| crystal | space group | system | functional | remark | result | measured |
|---|---|---|---|---|---|---|
| rock-salt calcium selenide | Fm-3m | under 0.5 GPa pressure | r2SCAN+D4 | without LO-TO splitting | top optical phonon 187 cm-1 | CaSe (Fm-3m) at ambient pressure: highest zone-centre phonon 168 cm⁻¹ (single crystal, infrared reflection) |
| orthorhombic WMoO6 | Pmc21 | - | rev-vdW-DF2 | - | computed band gap 1.36 eV | - |
| hexagonal Ge3Si | P-6m2 | [0001] axis strained uniaxially by -3% | LDA | - | energy relative to the unstrained cell 10.16 meV/atom; uniaxial stress, positive in tension -4.884 GPa | - |
| monoclinic Ga4P3As | Cm | - | PET-OMat-S (machine-learned potential) | - | volume 21.6 Å³/atom | - |
| hexagonal hafnium monosilicide (HfSi) | P63/mmc | under 1.5 GPa pressure | PBE | doubtful: the k-mesh, or the interpolation on it, may be too coarse | density of states within about 0.2 eV of the Fermi level 0.331 states/eV per atom; mean Fermi velocity 4.696 10⁵ m/s | - |
| hexagonal AlMoCo6 | P-6m2 | ε_biax = +1.6% in the (11-20) plane | PBE | - | net moment 0.62 μB/atom | - |
| rock-salt scandium monosulfide | Fm-3m | ε_biax = -0.75% in the (110) plane | BLYP | - | computed band gap 0.00 eV | unstrained ScS (Fm-3m): band gap 0 eV (metallic, no gap) |
| orthorhombic TiZr2O6 | Immm | under 3 GPa pressure | MACE-MPA-0 (machine-learned potential) | - | volume 10.6 Å³/atom | - |
| orthorhombic BaAg2SnS4 | I222 | ε_biax = +1% in the (001) plane | WC | - | mean electron mass 0.29 m_e | - |
| monoclinic zinc hexafluorostannate (ZnSnF6) | Pm | ε_biax = -1.5% in the (100) plane | PBE | - | longest distance from Zn to its first shell of neighbours 2.091 Å; strain normal to the (100) plane 0.369 % | - |
| MoSeTe | - | nanosheet, uniaxial ε = -1.5% along the shortest lattice translation | PBE | - | energy relative to the unstrained cell 2.453 meV/atom; uniaxial stress, positive in tension -1.465 N/m | - |
| tetragonal HZO (HfZrO4) | P-4m2 | ε_biax = -1.2% in the (001) plane | PBEsol | - | lattice constant a 3.526 Å; lattice constant c 5.182 Å; density 8.599 g/cm³; mean distance to the nearest neighbour 2.055 Å; shortest distance from O to its first shell of neighbours 2.050 Å; longest distance from O to its first shell of neighbours 2.061 Å | - |
| NbP | I41md | -1.5% biaxial strain in the (110) plane | PBEsol | - | energy relative to the unstrained cell 10.62 meV/atom; mean in-plane stress, positive in tension -7.332 GPa | - |
| rhombohedral Y6ScInN8 | R-3m | - | PBEsol | - | hole mass (harmonic mean over directions) 0.629 m_e | - |
| TaTiN2 | P4/mmm | - | LDA | - | volume 9.8 Å³/atom | - |
| table salt (NaCl) | - | under 2 GPa pressure | GW (G0W0@PBE) | - | computed smallest direct gap 8.406 eV | NaCl (rock salt, Fm-3m) at ambient pressure: band gap 8.75 eV (mostly low-temperature values) |